First-principles data

| Formula | Symmetry | System | experiment | Functional | Remark | Result |
|---|---|---|---|---|---|---|
| Ca47FeSn16O16 | Cm | - | - | r2SCAN | the magnetic order is undecided | total magnetic moment per atom 0.00 Bohr magnetons per atom |
| Mg7Ga | P-6m2 | - | - | r2SCAN | - | bulk modulus B 43 GPa |
| rhombohedral Bi2Te3 | R-3m | neutral Bi vacancy | - | r2SCAN+rVV10 | unsure | vacancy-induced change in total magnetic moment 0.00 μ_B |
| Co2(AsO4)(OH) | Pnnm | - | volume = 11.88 Å³/atom (293 K, diffraction) | r2SCAN+U | - | V/N 12.0 Å^3/atom |
| Ni(ClO4)2 | R-3 | - | - | r2SCAN+U+rVV10 | - | V/N 12.4 Å^3/atom |
| Zr4AlN2(130) slab | Cmcm | - | - | r2SCAN | - | E_surf 1.70 J m⁻² |
| Y16C7BiS8 | P-1 | - | - | HSE06 | - | ρ_calc 5.17 g/cm^3; decomposition energy ΔEd (compound minus competing phases) 69 meV per atom |
| In2BiSe | P4/mmm | - | - | r2SCAN+rVV10 | - | ρ_calc 7.82 g/cm^3; decomposition energy ΔEd (compound minus competing phases) 65 meV per atom; energy of cohesion 2.92 eV atom⁻¹; density of states at the Fermi energy 0.34 per eV per atom |
| ZnBeTe2 | P-4m2 | - | - | DD-RSH-CAM with spin-orbit coupling | - | calculated difference between the lowest direct and fundamental band gaps (E_dir − Eg) in DD-RSH-CAM 0.14 eV |
| Bi3InNb12O36 | Cm | - | - | r2SCANh | - | ΔHf -2.62 eV atom⁻¹ |
| La3SnO6 | R-3 | - | - | r2SCAN | - | bulk modulus B 116 GPa |
| FePdF6 | R-3 | - | - | r2SCAN+U | the magnetic order is undecided | maximum on-site magnetic moment 3.99 μ_B; saturation magnetization 0.46 T |
| Li2HfO3 | C2/c | - | - | r2SCAN+rVV10 | - | V/N 9.8 Å^3/atom |
| BaAl4S7 | Pmn21 | - | - | evGW0 from r2SCAN | - | minimum direct band gap (evGW0) 5.45 eV |
| Rb2HgSnTe4 | I-42m | neutral Te vacancy, Te-rich | - | r2SCAN+rVV10 | - | E_form 1.19 eV |
| WFeP | Pnma | - | - | r2SCAN | - | elastic shear modulus 136 GPa; E-modulus 356 GPa |